{"compound": "AlIn2N2P", "space_group": "I-4m2, tetragonal", "method": "r2SCAN", "crystallographic density Dx [g cm⁻³]": 5.379, "average nearest-neighbor distance ⟨dNN⟩ [Å]": 2.133, "unit-cell parameter a [Å]": 3.627, "c [Å]": 14.81, "⟨d⟩ from the In site to its 4 NNs [Å]": 2.331}
{"compound": "cubic HgTe", "space_group": "F-43m, cubic", "measured": "volume = 33.85 Å³/atom (diffraction)", "method": "PBEsol", "average volume per atom [Å³/atom]": 35}
{"compound": "SiC", "space_group": "Cmmm", "system": "+2.25% shear strain between [010] and [100]", "method": "LDA", "strain energy [meV atom⁻¹]": 0.289, "τ_shear [GPa]": 0.314}
{"compound": "hexagonal delafossite ScCuO2", "method": "PET-OMAD-S (machine-learned potential)", "lowest optical phonon frequency at Γ (imaginary shown as negative) [cm⁻¹]": 32.02}
{"compound": "cassiterite (SnO2)", "measured": "bulk modulus = 212.3 GPa (rutile)", "method": "PBEsol", "bulk modulus [GPa]": 192}
{"compound": "BN", "space_group": "Fmm2, orthorhombic", "system": "-1% isotropic strain within the (010) plane", "method": "vdW-DF-cx", "strain energy [meV atom⁻¹]": 6.412, "average in-plane normal stress (+ tensile, − compressive) [GPa]": -12.01}
{"compound": "BaSrMg4Sb4", "space_group": "C2/m, monoclinic", "method": "PBEsol", "calculated energy gap [eV]": 0.8}
{"compound": "NaCl-type LiI", "measured": "band gap = 5.9 eV", "method": "PBE0@PBE", "calculated smallest direct gap [eV]": 5.970}
{"compound": "KLaO2", "space_group": "R-3m, rhombohedral", "method": "LDA", "ΔHf [eV/atom]": -2.9}
{"compound": "MoSi2-type Ti2Pd", "space_group": "I4/mmm", "system": "+0.75% biaxial strain in the (001) plane", "measured": "unstrained Ti2Pd (C11b, I4/mmm): a = 3.09, c = 10.04 Å", "method": "PBEsol", "unit-cell parameter a [Å]": 3.111, "c [Å]": 9.696, "crystallographic density Dx [g cm⁻³]": 7.156, "average nearest-neighbor distance ⟨dNN⟩ [Å]": 2.715, "distance from palladium to the closest atom in its first coordination shell [Å]": 2.715, "distance from Pd to its farthest first-shell neighbor [Å]": 2.715}
{"compound": "wurtzite ZnS", "space_group": "P63mc", "system": "-3% uniaxial strain along [0001]", "measured": "unstrained ZnS (P63mc): volume = 19.81 Å³/atom (diffraction)", "method": "vdW-DF", "average volume per atom [Å³/atom]": 21}
{"compound": "B1 ZnSe", "measured": "ZnSe (F-43m): formation enthalpy = -163 kJ/mol", "method": "PBEsol", "ΔHf [eV/atom]": -0.4}